PrRu4Sb12 (Im-3): theory against experiment

Bulk modulus. Experiment gives 111 GPa (filled skutterudite). Calculations give 104 GPa with DFT (r2SCAN).

Debye temperature. Experiment gives 232 K (filled skutterudite, calorimetric, specific heat) and 231 K (single crystal, calorimetric, T^3 term of heat capacity). Calculations give 298 K with DFT (r2SCAN).